Simulation summary

Crystal, Symmetry, System, experimental value, Functional, Remark, Result
BeCN₂, "I4̄m2, tetragonal", external pressure of 5 GPa, -, hybrid DFT (HSE06), -, theoretical band gap 4.95 eV
PbSnS2, R-3m, +1% biaxial strain in the (0001) plane, unstrained PbSnS2 (Pnma): optical gap = 1.05 eV, DFT (LDA), -, theoretical band gap 0.00 eV
KAuSe₂, "P4/mbm, tetragonal", -, highest zone-centre phonon = 231 cm⁻¹ (far-infrared absorption), PET-MAD-S 1.6 (machine-learned potential), without LO-TO splitting, highest zone-center phonon frequency 225 cm⁻¹
NaInS2, I-42d, -, -, DFT (PBEsol), -, bulk modulus 29 GPa
Ge2SiC, Pmm2, +3% biaxial strain in the (001) plane, -, DFT (r2SCAN), "doubtful: the k-mesh, or the interpolation on it, may be too coarse", lattice constant a 3.294 Å; lattice constant b 3.879 Å; lattice constant c 5.162 Å; density 4.667 g/cm³; mean distance to the nearest neighbour 2.097 Å; shortest distance from Si to its first shell of neighbours 1.927 Å
VW, "Pm3̄m, cubic", -, -, DFT (PBEsol), -, resistivity at 300 K 6.3 μΩ cm
TaNbCo₃Cu, "R3m, rhombohedral", +3% (0001) biaxial strain, -, HSE12s, -, theoretical band gap 0.00 eV
Ti₂TaW₅, "C2/m, monoclinic", +1.5% (001) biaxial strain, -, DFT (r2SCAN), -, lowest optical phonon at the zone centre (negative if imaginary) 125.5 cm⁻¹
scheelite-type ScVO₄, "I4₁/a, tetragonal", +0.75% (001) biaxial strain, "unstrained ScVO4 (I41/amd): optical gap = 3.49 eV (77 K, lowest band of the luminescence excitation spectrum)", hybrid DFT (HSE06), -, "theoretical smallest direct gap 4.097 eV; energy relative to the unstrained cell 1.249 meV/atom; mean in-plane stress, positive in tension 2.516 GPa"
RbScO₂, "P6₃/mmc, hexagonal", external pressure of 1.5 GPa, RbScO2 (P63/mmc) at ambient pressure: volume = 14.63 Å³/atom (diffraction), r2SCAN+D3(BJ)-ATM, -, volume 14.3 Å³ per atom
ordered AlP₀.₂₅As₀.₅Sb₀.₂₅, "P4̄m2, tetragonal", -, -, DFT (PBEsol), -, elastic constant C33 100.9 GPa; elastic constant C44 46.98 GPa; Poisson's ratio (Hill average) 0.275; Vickers hardness (empirical estimate) 5.596 GPa; longitudinal speed of sound in a polycrystal 5.768 km/s; transverse speed of sound in a polycrystal 3.213 km/s
ordered W₀.₇₅Mo₀.₂₅S₁.₂₅Se₀.₇₅, "P3m1, trigonal", uniaxial strain ε = +0.8% along [112̄0], -, CHGNet 0.3.0+D3(BJ) (machine-learned potential), -, volume 18.4 Å³ per atom